First-principles data

[HISS] Ta4CrW3N4 (space group I4mm, tetragonal), +1.5% isotropic strain within the (001) plane: calculated bandgap energy = 0.00 eV
[rev-vdW-DF2] TiRe2S4Se2 (space group P3m1), on the lattice of NbRe2S4Se2: average DOS within approximately ±0.2 eV of the Fermi level = 0.643 states/eV per atom
[PBEsol] Ba2Ir2Al7Tl (space group P2/m) (remark: without LO-TO splitting): highest phonon wavenumber at q = 0 (without LO–TO splitting) = 465 1/cm
[HSE06] CuAgAl2S2Te2 (space group C2, monoclinic), P1-ordered, unlike-pair fraction 50%: heat of formation = -0.65 eV/atom
[revTPSS] Ga2BN3 (space group Imm2), at 7.5 GPa: average volume per atom = 9.1 Å³ per atom
[HSEsol+SOC] CuTi2Te4 (space group C2/m): average DOS within approximately ±0.2 eV of the Fermi level = 0.513 states/eV per atom
[BEEF-vdW] Ta5Al (space group C2/m), at 9 GPa: average volume per atom = 17.2 Å³ per atom
[PBE0] Zn7HgSe7Te (space group P3m1, trigonal), uniaxially strained by +2% along [0001]: calculated bandgap energy = 1.60 eV
[HISS] BC8 silicon: average volume per atom = 18.1 Å³ per atom; vs experimental value: volume = 18.26 Å³/atom (diffraction)
[PBEsol] HfMo3V2N6 (space group P3m1): average volume per atom = 9.6 Å³ per atom
[r2SCAN] CaVS3 (space group Cmc21, orthorhombic): average DOS within approximately ±0.2 eV of the Fermi level = 0.355 states/eV per atom, spin polarization ratio near the Fermi energy = 66.80 %, maximum local spin moment = 0.935 μB
[HSE06] Nb4Ru5Ag (space group C2/m): average DOS within approximately ±0.2 eV of the Fermi level = 0.373 states/eV per atom
[DD-r2SCANH] Ba2TlVO6 (space group R-3), on the lattice of Ba2TlNbO6: calculated bandgap energy = 2.37 eV
[PBEsol] Cd2Ga3AlIn2 (space group C2/m, monoclinic): average DOS within approximately ±0.2 eV of the Fermi level = 0.379 states/eV per atom
[HSE06] ZrB (zirconium monoboride) (space group Pnma, orthorhombic): K0 = 190 GPa
[BEEF-vdW] Ti7Te (space group Fm-3m): average volume per atom = 17.5 Å³ per atom
[HSE06] Ti2Nb2WRu3 (space group P4mm, tetragonal): minimum optical phonon frequency ω_min at the Γ point (imaginary modes negative) = -40.58 1/cm
[PET-OMat-S (machine-learned potential)] HfTiIr4Zn2 (space group I4mm, tetragonal): average volume per atom = 15.1 Å³ per atom
[PBEsol] Al4B2N4AsP (space group Cm, monoclinic), at the lattice parameters of Ga4B2N4AsP: average electron effective mass = 0.32 m_0
[SevenNet-0 (machine-learned potential)] La2MnCo3As4 (space group P-4m2, tetragonal): C44 = 38.49 GPa, polycrystalline Poisson's ratio ν (Hill average) = 0.347, longitudinal sound velocity vl (polycrystalline) = 4.388 km s⁻¹, isotropic aggregate VS = 2.124 km s⁻¹, θD from the mean sound velocity = 274.9 K
[r2SCAN] Fe2AgGa3 (space group P4/mmm, tetragonal), at the lattice parameters of Fe2AgAl3: calculated bandgap energy = 0.00 eV
[PBEsol] hcp titanium (remark: without LO-TO splitting): highest phonon wavenumber at q = 0 (without LO–TO splitting) = 193 1/cm
[HSE06] Sr2Sb3AsP2 (space group P1, triclinic): average volume per atom = 28.6 Å³ per atom
[HSE06+D3] chloranil (C6Cl4O2), +4.5% isotropic strain within the (001) plane: calculated minimum vertical band gap = 2.664 eV, strain energy = 1.201 meV per atom, average in-plane stress (σxx + σyy)/2 (tensile > 0) = 0.319 GPa